First-principles data

antifluorite Mg2Si by MACE-MPA-0 (machine-learned potential) → longitudinal speed of sound in a polycrystal 6.834 km/s, transverse speed of sound in a polycrystal 4.045 km/s, elastic Debye temperature 481.5 K; vs lab value: Debye temperature = 578 K (from elastic constants, from measured elastic constants)
rock-salt VN (Fm-3m) by GFN1-xTB (tight binding) → longitudinal speed of sound in a polycrystal 5.838 km/s, transverse speed of sound in a polycrystal 2.681 km/s, elastic Debye temperature 443.7 K; vs lab value: Debye temperature = 420 K (calorimetric)
BiPbAu4 (F-43m) by MACE-MPA-0 (machine-learned potential) → longitudinal speed of sound in a polycrystal 2.581 km/s, transverse speed of sound in a polycrystal 0.963 km/s, elastic Debye temperature 115.3 K
B2 NiAl (Pm-3m), on the lattice of IrAl by CHGNet 0.3.0 (machine-learned potential) → longitudinal speed of sound in a polycrystal 4.910 km/s, transverse speed of sound in a polycrystal 2.335 km/s, elastic Debye temperature 326.6 K